Simulation summary

tetragonal CaCo<sub>2</sub>As<sub>2</sub> (P4/nmm) | HSE06 | magnetic moment 0.39 μ_B/atom
rhombohedral Ag<sub>2</sub>CuAl<sub>2</sub> (R3m), Pd incorporated on the Cu sublattice (PdCu), site fraction 1/7 | r2SCAN | length of lattice vector a 2.867 Å | lattice constant c 32.92 Å | average distance from the dopant site to its 12 nearest neighbors 2.775 Å | relative change in volume per atom 0.566 %
rock-salt tin monoselenide | MACE-MPA-0 (machine-learned potential) | mean atomic volume 27.6 Å³ per atom; vs experiment: volume 27.27 Å³/atom (diffraction)
CuAsSe (Pnma), Ge substituting for As, 1 in 8 | r2SCAN+SOC (remark: doubtful: it includes the strain energy of another functional's geometry) | substitution energy -0.19 eV
TiMo<sub>4</sub>S<sub>8</sub>Se<sub>2</sub>, 2D form | HISS+SOC (remark: doubtful) | valence band maximum below the vacuum level 6.11 eV
tetragonal MgZr<sub>2</sub>Au<sub>3</sub> (P4/mmm), (101) slab, t<sub>film</sub> = 11.9 Å | r2SCAN+D3(BJ) | E<sub>vac</sub> − E<sub>F</sub> 3.93 eV
hexagonal TaNiGa (P-6m2) | PBEsol | frequency of the lowest Γ-point optical mode (negative values denote imaginary frequencies) 103.4 cm-1
cubic HfCoNiGa (F-43m), (110) slab, t<sub>film</sub> = 6.3 Å | HSE06 | calculated band-gap energy 0.00 eV
Mg2InVO6 (R3), neutral In vacancy, 40-atom cell | PBEsol | total magnetic moment per cell 3 μ_B | maximum site-projected spin moment 0.512 μ_B
hexagonal Mg<sub>2</sub>PtAl (P6<sub>3</sub>/mmc), (0001) slab, t<sub>film</sub> = 12.9 Å | EAM (force field) | surface energy 0.49 J/m2
trigonal TaWN<sub>2</sub> (P3m1), (11-20) slab, t<sub>film</sub> = 6.0 Å | r2SCAN (remark: doubtful: the cells may differ in a second way, such as a distortion that only some of them made, so their differences needn't come from the stated change) | surface energy 1.19 J/m2
tetragonal BaCuBiAs (P4/nmm), (100) slab, t<sub>film</sub> = 8.7 Å | PBEsol | surface energy 0.52 J/m2
Ag2CuAl (P2/m), neutral C interstitial, 32-atom cell | r2SCAN+SOC | DOS within ~0.4 eV of E<sub>F</sub> 0.262 states/eV per atom
trigonal Ru<sub>2</sub>Co<sub>5</sub>Cu<sub>5</sub> (P3m1), Au incorporated on the Co sublattice (AuCo) (site 5 of 5), 20% Au-doped | PBEsol | DOS within ~0.4 eV of E<sub>F</sub> 0.857 states/eV per atom | near-E<sub>F</sub> spin polarization -19.35 % | total magnetic moment per cell 5.241 μ_B | maximum site-projected spin moment 1.661 μ_B
BaCaMnTe3 (Cmcm), Bi substituting for Te (6-fold site), 1 in 18 | r2SCAN (remark: not the ground state) | substitution energy 2.27 eV
monoclinic CsRbO<sub>2</sub>Cl (Cm), (010) slab, t<sub>film</sub> = 7.3 Å | PBEsol (remark: doubtful: the cells may differ in a second way, such as a distortion that only some of them made, so their differences needn't come from the stated change) | surface energy 0.16 J/m2
NbPd<sub>8</sub>, (100)-oriented film, t<sub>film</sub> ≈ 8 Å, surface ∥ parent {110}_cubic, outermost Pd → Ni | PBEsol | DOS within ~0.2 eV of E<sub>F</sub> 1.373 states/eV per atom | near-E<sub>F</sub> spin polarization -49.07 % | maximum site-projected spin moment 0.797 μ_B
hexagonal VPd<sub>3</sub> (P6<sub>3</sub>/mmc), Ag incorporated on the Pd sublattice (Ag<sub>Pd</sub>), site fraction 1/18 | HSE06 (remark: doubtful: the cells may be in different spin or electronic states, so their differences needn't come from the stated change) | DOS within ~0.4 eV of E<sub>F</sub> 0.297 states/eV per atom | near-E<sub>F</sub> spin polarization 17.72 % | maximum site-projected spin moment 2.052 μ_B
orthorhombic Ru<sub>3</sub>Pd<sub>3</sub>Al<sub>5</sub>Ga (Cmm2) | PET-OMAD-S (machine-learned potential) | G<sub>H</sub> 88.21 GPa | Hill-averaged Young's modulus 227.1 GPa | maximum phonon frequency at Γ (simulation cell) 380.1 cm-1 | excess enthalpy over a mechanical mixture of P4/mmm RuPdGa<sub>2</sub> and P4/mmm RuPdAl<sub>2</sub> -1.689 meV per atom | Hill-averaged Poisson ratio 0.287 | isotropic aggregate V<sub>P</sub> 5.911 km/s
orthorhombic SrCa<sub>2</sub>WN<sub>4</sub> (Pmn2<sub>1</sub>), Ba incorporated on the Sr sublattice (BaSr), site fraction 1/4 | r2SCAN | substitution energy 0.28 eV
tetragonal hafnium germanate (P4/nbm) | HSE06 | E<sub>f</sub> -2.64 eV atom⁻¹
tetragonal Rh<sub>5</sub>NiAl<sub>4</sub> (P4/mmm) | HSE06 | magnetic moment 0.19 μ_B/atom
hexagonal Ta<sub>3</sub>AsP<sub>2</sub> (P-6m2), Bi incorporated on the P sublattice (BiP), site fraction 1/8 | HSE06 | DOS within ~0.4 eV of E<sub>F</sub> 0.137 states/eV per atom
monoclinic Bi<sub>2</sub>Se<sub>3</sub>O<sub>10</sub> (C2/c) | r2SCAN+D3(BJ)-ATM | calculated largest E<sub>g</sub> near the Fermi energy 4.064 eV | calculated energy gap between occupied and unoccupied states 4.064 eV
orthorhombic Sr<sub>2</sub>Ca<sub>2</sub>MgZn<sub>3</sub> (Fmmm) | WC | DOS within ~0.4 eV of E<sub>F</sub> 0.742 states/eV per atom
tetragonal Ge<sub>3</sub>Si<sub>4</sub> (I-4m2), neutral Si vacancy (VSi) (site 2 of 4), 28-atom host supercell, Ge-rich regime | PBEsol | defect formation energy 2.87 eV
orthorhombic calcium thiosilicate (Fddd), (001) slab, t<sub>film</sub> = 11.2 Å | HSE06 | calculated band-gap energy 3.79 eV
rhombohedral MgCoO<sub>3</sub> (R-3), (0001) slab, t<sub>film</sub> = 4.5 Å | PBEsol | maximum site-projected spin moment 0.730 μ_B
trigonal TiSnPt<sub>2</sub>Se<sub>8</sub> (P3m1), Ga incorporated on the Sn sublattice (GaSn), site fraction 1/4 | GFN1-xTB (tight binding) (remark: doubtful: it relaxed to a cell whose proportions differ from the given one's by over 8%) | DOS within ~0.4 eV of E<sub>F</sub> 0.781 states/eV per atom
In5Ga2AsSb6 (Cm), neutral Ga vacancy (next to 1 As and 3 Sb), 42-atom cell | HSE06 (remark: doubtful) | total magnetic moment per cell 0.499 μ_B | maximum site-projected spin moment 0.030 μ_B
chalcopyrite zinc silicon arsenide (I-42d), Ir incorporated on the Si sublattice (IrSi), site fraction 1/8 | LDA (remark: doubtful) | total magnetic moment per cell 0.441 μ_B | maximum site-projected spin moment 0.140 μ_B
tetragonal ZrCo<sub>4</sub>Ge<sub>6</sub> (I-42m) | r2SCAN | mean atomic volume 14.7 Å³ per atom